Formula & Symmetry & Case & experimental value & Functional & Remark & Result \\
\hline
wurtzite SiGe & - & - & Si0.5Ge0.5 (alloy, amorphous): optical gap = 1.45 eV (film, hydrogenated a-Si,Ge:H, about 50 at.% Ge, glow discharge, Tauc plot) & MS2 & - & calculated energy band gap 0.81 eV \\
Ge$_{8}$SSe$_{4}$Te$_{3}$ & Pm & +3% [010] uniaxial strain & - & HSE06@PBE & - & calculated energy band gap 0.88 eV \\
Mg3Al2S6 & R3 & - & - & r²SCAN & - & electron band mass 0.33 mₑ \\
WSe$_{2}$ & - & 2D sheet & - & PBE & - & lowest zone-center optical phonon frequency (negative if imaginary) 158.5 1/cm \\
HfBa$_{2}$O$_{4}$ & I4/mmm & - & - & PBEsol & - & atomic volume 16.5 Å³ per atom \\
Al$_{5}$WTi$_{2}$ & Pmm2 & biaxial ε$_{∥}$ = -2%, (001) plane & - & PBEsol & - & atomic volume 15.1 Å³ per atom \\
PtNd$_{2}$O$_{4}$ & Fmmm & - & - & PBEsol & - & atomic volume 14.2 Å³ per atom \\
h-ScN & P6$_{3}$/mmc & - & ScN (Fm-3m): volume = 10.94 Å³/atom (diffraction) & PBE & - & atomic volume 13.5 Å³ per atom \\
Ga$_{6}$CrTb$_{2}$Ge$_{2}$ & P4/mmm & - & - & PBE & 4f levels left out & calculated lowest unoccupied minus highest occupied band energy on the Brillouin-zone sampling grid (can exceed the band gap, 0 if smaller than 0.1 eV) 0.00 eV \\
TiLu$_{2}$MgO$_{6}$ & P4/mmm & - & - & PBE & - & electron band mass 0.55 mₑ \\
Mg$_{2}$GeSiN$_{4}$ & P2$_{1}$ & biaxial ε$_{∥}$ = -0.5%, (010) plane & - & PBE+D3 & - & calculated energy band gap 3.60 eV \\
SnSi$_{3}$ & Pmn2$_{1}$ & applied [010]–[100] shear of +3.6% & - & WC & doubtful: the gap is so narrow that the bands may be crossed or inverted & calculated minimum vertical band gap 0.151 eV \\